DFT results

HSE run on Sr2H2O (P-3m1, trigonal) finished: calculated E_gap = 3.4 eV
HSE run on NF3·3HF (R-3, rhombohedral) finished: calculated E_gap = 9.4 eV
r²SCAN run on Nb2B2C (R-3m, rhombohedral) finished: calculated E_gap = 0.0 eV
HSE run on BaV2O6 (C2/m, monoclinic) finished: calculated E_gap = 4.5 eV
r²SCAN run on Li4B3C9 (Amm2) finished: calculated E_gap = 0.0 eV
HSE run on Pb7Bi4Se13 (C2/m, monoclinic) finished: calculated E_gap = 0.9 eV [measured: optical gap 0.23 eV (at an unstated temperature, by diffuse reflectance)]
HSE run on SrScO(BO3) (Pnma, orthorhombic) finished: calculated E_gap = 5.9 eV
HSE run on K2PrSbS4 (P-1, triclinic) (remark: 4f levels left out) finished: calculated E_gap = 2.0 eV
HSE run on Hf2TiNb3O9N3 (P21, monoclinic) finished: calculated E_gap = 3.5 eV
HSE run on GeSb2Te (R3m, rhombohedral) finished: calculated E_gap = 0.2 eV
HSE run on Au3InO6 (R-3m) finished: calculated E_gap = 3.1 eV
HSE run on CaSnSe2 (P4/mmm, tetragonal) (remark: without spin-orbit coupling) finished: calculated E_gap = 0.0 eV
HSEsol run on InGaTe2 (P63mc, hexagonal) finished: calculated E_gap = 0.9 eV
r2SCAN+rVV10 run on Ca2CdSb2 (Pm) finished: calculated E_gap = 0.3 eV
r²SCAN run on MgIn2P12N22 (Pm, monoclinic) finished: calculated E_gap = 3.6 eV
HSE run on K4Cd4W3MoTe8Cl12 (R3) finished: calculated E_gap = 1.5 eV
r²SCAN run on Sr4Al7Si16 (P-43n, cubic) finished: calculated E_gap = 0.0 eV
r²SCAN run on ScTi2Ru3 (Cmmm, orthorhombic) finished: calculated E_gap = 0.0 eV
HSE run on Cs3CuSn4 (Pmmn, orthorhombic) finished: calculated E_gap = 1.1 eV
HSE run on LiScSb4O8 (P-4b2, tetragonal) finished: calculated E_gap = 3.5 eV
HSE run on SrMn2OTe2 (Pmmn) finished: calculated E_gap = 2.8 eV
HSE run on Pb3Ti4SnW4O24 (P1, triclinic) finished: calculated E_gap = 2.8 eV
HSE run on RhAsSe (Pbca, orthorhombic) finished: calculated E_gap = 1.2 eV
HSE run on SrZn2N2 (P-3m1, trigonal) finished: calculated E_gap = 1.6 eV [measured: band gap 1.6 eV (powder)]
r²SCAN run on rock-salt ScSe finished: calculated E_gap = 0.0 eV
HSE run on NOF (Pnma) finished: calculated E_gap = 4.8 eV
G0W0 with spin-orbit coupling run on Cs2Sr2SbAsO6 (P-3, trigonal) finished: calculated E_gap = 5.3 eV
HSE run on BaC2O5 (Cm) finished: calculated E_gap = 7.1 eV
r²SCAN run on Fe2VAl (I-4m2, tetragonal) finished: calculated E_gap = 0.0 eV
G0W0 with spin-orbit coupling run on Ra4ZrTi2SnO12 (P63mc, hexagonal) finished: calculated E_gap = 4.7 eV
HSE run on NH4AlGeO4 (Pna21, orthorhombic) finished: calculated E_gap = 5.9 eV
HSE06+D3 run on CaTiGeO5 (C2/c, monoclinic) finished: calculated E_gap = 4.6 eV